When a (010) surface slab of ZrO2 (roughly 8 Å in thickness, outermost Zr sites occupied by Hf) is calculated with LDA, the valence band maximum below the vacuum level is 4.01 eV.
When a freestanding sheet of SnBiSbTe4 in R3m (thickness 1 layer) is calculated with rev-vdW-DF2, the cleaving energy is 0.34 J/m^2.
We ran GGA-PBEsol on As substituting for Si (site 8 of 8) in GeSi2 in Cm (1 in 16) and found that its ΔE_sub is 0.40 eV.
We ran vdW-DF-C09 on TlYS2 in R-3m and found that its volume per atom is 25.3 Å3/atom.
When a (100)-oriented Sr2TiSnO6 surface in I4/m (film 8.5 angstroms in thickness) is calculated with GGA-PBE, the conduction band minimum below the vacuum level is 3.74 eV.
When a freestanding sheet of 1T-HfS2 (2-layer) is calculated with vdW-DF2, the calculated smallest valence-to-conduction band gap at the same k-point is 1.970 eV.
Measurements on BN (F-43m) find a volume of 5.91 Å³/atom (diffraction). When rhombohedral BN is calculated with LDA, the volume per atom is 8.5 Å3/atom.
We ran PBE+D3(BJ) on I substituting for Te in Pt2S2SeTe in Pm (1 in 4) and found that its unit-cell edge length a is 5.019 angstrom, its b lattice parameter is 3.718 angstrom, its c lattice constant is 6.481 angstrom, its average distance from the impurity site to the 3 nearest atoms is 2.733 angstrom and its ΔV_atom/V_atom is 1.425 %.
We ran LDA on a neutral arsenic vacancy in Zr5Bi3As in P63/mcm (36-atom cell, μi = μi(pure element)) (remark: doubtful: it includes the strain energy of another functional's geometry) and found that its E_f is 1.98 eV.
We ran GGA-PBE on a (11-20)-oriented ZnSnN2 surface in R3m (film 10.2 angstroms in thickness) and found that its mean NN distance is 2.016 angstrom, its film thickness measured between the outermost atomic centers is 8.679 angstrom and its shortest interatomic distance is 1.938 angstrom.
We ran MACE-MPA-0 (machine-learned potential) on a neutral Ga-on-In antisite (next to 4 As) in In3GaAs2Sb2 in P-4m2 (32-atom cell, from the pure elements) and found that its E_f is -0.01 eV.
We ran GGA-PBE on the (110) surface of TiCoNiAl in P4mm (8.4 Å film) and found that its mean NN distance is 2.450 angstrom, its film thickness measured between the outermost atomic centers is 6.484 angstrom and its shortest interatomic distance is 2.328 angstrom.